DFT results

Formula  Space group  System  Method  Remark  Calculated energy band gap [eV]  observed
Al3Ga3Sc2N8  Pm, monoclinic  -  GGA-PBE  -  2.86  -
Sn3HfO8  I-42m, tetragonal  constrained to the HfZr3O8 lattice  GW (G₀W₀@PBEsol)  -  3.06  -
TiAlGeN  P-6m2, hexagonal  under 3 GPa pressure  rev-vdW-DF2  -  0.00  -
In3GaO6  R3  -  HSE06@PBE  -  2.92  -
hexagonal WSi2  P6222  +1% biaxial strain in the (11-20) plane  HSE  -  0.45  WSi2 (hexagonal, P6222): band gap 0.4 eV (film, resistivity vs temperature)
Ga2PbTe4  -  freestanding sheet  LDA (VWN)+SOC  -  0.00  -
InBN2  P3m1, trigonal  constrained to the GaBN2 lattice  GW (G₀W₀@PBE)  -  2.66  -
Sn2GeSiO8  Cmmm, orthorhombic  +0.75% strain applied along the [010] axis  HSE06@PBE  -  3.23  -
Al2NAs  P3m1, trigonal  under 2 GPa pressure  rev-vdW-DF2  -  0.00  -
Al2In2N3P  Pmm2, orthorhombic  +1.5% strain applied along the [100] axis  DFT-LDA  -  0.00  -
Sn2Ag5Zr  Pmm2, orthorhombic  (100) in-plane biaxial strain of -1%  DFT-LDA  -  0.00  -
TiLi4CO6  C2, monoclinic  (001) in-plane biaxial strain of -3%  HSE  -  6.22  -
AlInO3  I4/mcm, tetragonal  -  HSE06@PBE  -  2.11  -
InGa5N6  P4/mmm, tetragonal  -  r²SCAN  doubtful: so small a gap may close between the k-points  0.08  -
NbLuO4  P-4m2, tetragonal  under 2.5 GPa pressure  mBJ  -  2.08  -
Hf2Zr2GeO10  R-3m  -  PBEsol0  -  4.52  -
γ-H2CdO2  -  +1% strain applied along the [100] axis  mBJ  -  4.11  H2CdO2 (P-3m1): band gap 4.45 eV (nanostructure, 40 nm, optical absorption)
Ag7CuO4  R-3m, rhombohedral  -  PBE+U  doubtful: the gap is so narrow that the bands may be crossed or inverted  0.10  -
NbTaRb2O6  Pmm2, orthorhombic  -  DFT-LDA  -  1.78  -
α-AlH3  -  (10-10) in-plane biaxial strain of -0.75%  GW (G₀W₀@PBE)  -  4.62  unstrained AlH3 (R-3c): optical gap 3.72 eV (powder, UV-vis diffuse reflectance absorption edge)
CuAlTe2  -  sheet, +6% uniaxial strain in its plane, at right angles to a shortest lattice vector, other dimensions held  GLLB-SC  -  1.42  -
MoSeTe  P3m1, trigonal  -  DFT-LDA  -  0.34  -
Nd2Li3Ag  R-3m  -  WC  -  0.00  -
GeSi2  Cm  +2% uniaxial strain along [100]  GLLB-SC  -  0.69  -
Ba2SrPbHf4O12  I4/mmm  -  GGA-PBEsol  -  3.70  -
wurtzite GaP  P63mc  -  GW (G₀W₀@PBE)  -  1.91  GaP (P63mc): band gap 2.19 eV (nanostructure, film, 10 K, photoluminescence excitation)
Cd2Mg2SeTe3  Cm, monoclinic  +0.8% strain applied along the [001] axis  r²SCAN  -  1.73  -
GeSi2O6  C2, monoclinic  -  GW (G₀W₀@PBE)  -  7.65  -
InI  Cmcm  -  GW (G₀W₀@PBE)  -  2.02  -
ZrGeO4  I-4m2, tetragonal  -  GW (G₀W₀@PBE)  -  4.88  -
Pd2La  P6/mmm, hexagonal  (0001) in-plane biaxial strain of -1%  r²SCAN  -  0.00  -
NiPt  R-3m, rhombohedral  -  revTPSS  -  0.00  Pt0.5Ni0.5 (alloy, disordered fcc, Fm-3m): band gap 0 eV (a metal, no gap)